Computed values

A two-dimensional (2D) nanosheet of WTeSe (+2.25% biaxial strain in its plane) was studied in HSE03, where its calculated minimum direct energy gap equals 1.505 eV.
monoclinic CdInS2Cl in P2/m, #10 was studied in DFT (PBEsol), where its calculated minimum direct energy gap equals 0.683 eV.
Within DFT (PBEsol), orthorhombic SnGeO4 in Pnc2, #30 (+3% biaxial strain in the (001) plane, other dimensions held) is found to have a calculated minimum direct energy gap of 0.575 eV.
trigonal Zn2SSe in P3m1, #156 (-4.5% biaxial strain in the (0001) plane) was studied in MS2, where its calculated minimum direct energy gap equals 1.590 eV.
Within DFT (PBEsol), orthorhombic Au4Ga4Se6TeS in Amm2, #38 is found to have a calculated minimum direct energy gap of 0.593 eV.
K3NaTe2O6 in P-3 (-3.6% biaxial strain in the (0001) plane) was studied in DFT (PBEsol), where its calculated minimum direct energy gap equals 3.748 eV.
diamond (C) (+3% biaxial strain in the (110) plane) was studied in GW (G0W0@PBE), where its calculated minimum direct energy gap equals 6.479 eV. In experiments on unstrained C (Fd-3m), the smallest direct gap is 7.3 eV (ultraviolet reflectance with Kramers-Kronig analysis).
Within DFT (PBE), a two-dimensional (2D) nanosheet of MoSSe (+1.5% uniaxial strain in its plane, at right angles to a shortest lattice vector) is found to have a calculated minimum direct energy gap of 1.516 eV.
Within PBE0, cubic CsAu in Pm-3m, #221 is found to have a calculated minimum direct energy gap of 2.210 eV.
Within PBE0@PBE, a two-dimensional (2D) nanosheet of Hf3S4Se2 (+1% uniaxial strain in its plane, at right angles to a shortest lattice vector, other dimensions held) is found to have a calculated minimum direct energy gap of 2.715 eV.
Within PBE0, CsAgPb2I6 in P4/mmm is found to have a calculated minimum direct energy gap of 2.512 eV.
Within mBJ, monoclinic TaNb5N6 in Cm, #8 is found to have a calculated minimum direct energy gap of 0.864 eV.
rhombohedral KLuS2 in R-3m, #166 (+3% biaxial strain in the (10-10) plane) was studied in HSE06@PBE, where its calculated minimum direct energy gap equals 4.156 eV.
Within DFT (PBE), Al5P4As in R3m (on the lattice of Ga5P4As) is found to have a calculated minimum direct energy gap of 2.271 eV.
tetragonal Ba2TiHfO6 in P4/mmm, #123 (at 4 GPa) was studied in DFT (r2SCAN), where its calculated minimum direct energy gap equals 2.406 eV.
Within DFT (PBE), tetragonal PbCaZr2O6 in P4/mmm, #123 is found to have a calculated minimum direct energy gap of 2.965 eV.
3C-SiC in F-43m was studied in DFT (LDA), where its calculated minimum direct energy gap equals 4.536 eV. Measurements on SiC (F-43m) find a smallest direct gap of 6.0 eV (cubic, 300 K).
Within DFT (PBE), GeSi4C5 in P3m1 (+0.5% biaxial strain in the (0001) plane) is found to have a calculated minimum direct energy gap of 2.756 eV.
Within DFT (r2SCAN), monoclinic KY2AgO4 in C2/m, #12 (-2.4% biaxial strain in the (010) plane) is found to have a calculated minimum direct energy gap of 3.101 eV.
Within HSE06@PBE, monoclinic Ga5AlN2P4 in Cm, #8 (-3% uniaxial strain along [010]) is found to have a calculated minimum direct energy gap of 0.893 eV.
Within WC, cubic PbTiO3 is found to have a calculated minimum direct energy gap of 1.633 eV.
trigonal CdMgSSe in P3m1, #156 (+1.5% biaxial strain in the (0001) plane, other dimensions held) was studied in HSE06@PBE, where its calculated minimum direct energy gap equals 2.406 eV.
monoclinic Zr3Ge3N8 in C2, #5 (-1% biaxial strain in the (100) plane) was studied in B3LYP, where its calculated minimum direct energy gap equals 3.162 eV.
Within HSEsol, In2O3 in P-3m1 is found to have a calculated minimum direct energy gap of 2.123 eV. In the lab, In2O3 (Ia-3) shows a band gap of 2.6 eV.